First-principles data

* CdZnSi (space group P-6m2, No. 187), at 12 GPa: DFT-LDA mean density of states in a window of roughly ±0.2 eV centred on EF 0.343 states/eV per atom
* copper chromium disulfide (space group R3m, No. 160), (0001) in-plane biaxial strain of +2%: DFT-LDA largest atomic spin magnetic moment 2.796 Bohr magnetons; vs measured: unstrained CuCrS2 (R3m): ordered moment 2.37 μB (for Cr, by neutron diffraction)
* ZrSnSSe3 (space group P3m1), +2.4% biaxial strain in the (0001) plane, other dimensions held: r²SCAN+D3(BJ) avg. NN distance rNN 2.681 angstrom, minimum first-shell distance around Se 2.725 angstrom, first-shell Se bond distance (max.) 2.725 angstrom
* rhombohedral aluminum carbide, (11-20) plane strained biaxially by +4.5%, remaining dimensions unchanged: DFT (PBE) calculated band-gap energy 1.0 eV; vs measured: unstrained Al4C3 (R-3m): band gap 3.0 eV (approximate value)
* Ag2AlBZrO6 (space group R3m, No. 160): DFT (PBE) (remark: without LO-TO splitting) highest optical phonon frequency at Γ 1120 1/cm
* BiAlO3 (space group R3m, No. 160), (0001) plane strained biaxially by +3%, remaining dimensions unchanged: DFT (PBEsol) harmonic average of the effective mass of holes over crystal directions 1.392 m_e, elastic strain energy 21.77 meV atom⁻¹, average in-plane stress (σxx + σyy)/2 (tensile > 0) 9.936 GPa
* SnCdO2 (space group P4/nmm, No. 129), same cell size and shape as SnZnO2: PBE+D3(BJ) calculated band-gap energy 0.6 eV
* Nb4CrC2N3 (space group P-6m2, No. 187): DFT (PBEsol) V/N 10 Å³/atom
* MgAg6P4 (space group P-6m2, No. 187): DFT (PBEsol) V/N 17 Å³/atom
* Sc2Ga2AlN5 (space group R3m, No. 160), same cell size and shape as Sc2In2AlN5: r²SCAN+rVV10 harmonic average of the effective mass of holes over crystal directions 0.677 m_e
* ordered AlP0.875As0.125 (space group Cm, No. 8): GFN1-xTB (tight binding) Debye temperature from elastic constants 380.9 K
* AuBiO2 (space group P4mm): PBE+D3(BJ) mass density 11.78 g cm⁻³, avg. NN distance rNN 2.307 angstrom, lattice parameter a 4.035 angstrom
* α-cristobalite GeO2 (space group P41212): PET-OMat-S (machine-learned potential) (remark: without LO-TO splitting) highest optical phonon frequency at Γ 890 1/cm; vs measured: GeO2 (rutile-type, P42/mnm): highest zone-centre phonon 873 cm⁻¹ (300 K, micro-Raman spectroscopy)
* LiNaCo2O4 (space group C2/m, No. 12): RPBE heat of formation -1.3 eV atom⁻¹
* CoPdNi2 (space group R3m, No. 160): PET-OMat-S (machine-learned potential) elastic tensor component C44 71.58 GPa, Poisson's ratio (Hill) 0.302, polycrystalline longitudinal sound velocity 5.516 km s⁻¹, aggregate shear-wave velocity VS 2.939 km s⁻¹, Debye temperature from elastic constants 425.6 K
* TiMoSi2 (space group P21/m, No. 11): DFT (PBEsol) lattice parameter a 4.832 angstrom, length of lattice vector b 3.982 angstrom, lattice parameter c 5.900 angstrom, mass density 5.852 g cm⁻³, avg. NN distance rNN 2.507 angstrom, conventional unit-cell parameter β 91.34 degrees
* TiYAl2O6 (space group Imm2, No. 44): DFT (PBE) heat of formation -3.0 eV atom⁻¹
* GaSbBr6, atomically thin sheet, biaxial strain ε∥ = +3%: AM05 conduction band minimum below the vacuum level 4.3 eV
* tin monoxide (space group P63mc, No. 186): hybrid DFT (HSE06) calculated band-gap energy 1.5 eV; vs measured: SnO (P4/nmm): band gap 0.7 eV
* CdZn5S5Se (space group P3m1, No. 156): PBE+D3 heat of formation -0.9 eV atom⁻¹
* cubic perovskite CsCaF3 (space group Pm-3m): DFT (PBEsol) V/N 18 Å³/atom
* hexagonal boron nitride, (0001) in-plane biaxial strain of -0.75%: DFT-LDA minimum optical phonon frequency ω_min at the Γ point (imaginary modes negative) 45.32 1/cm
* LuNi4Sn (space group F-43m, No. 216), (001) in-plane biaxial strain of -0.5%: MACE-MPA-0 (machine-learned potential) V/N 14 Å³/atom; vs measured: unstrained LuNi4Sn (F-43m): volume 14.18 Å³/atom (diffraction)
* L10 PtPd: rSCAN (remark: doubtful: it includes the strain energy of another functional's geometry) energy relative to the R-3m ordering 7.628 meV atom⁻¹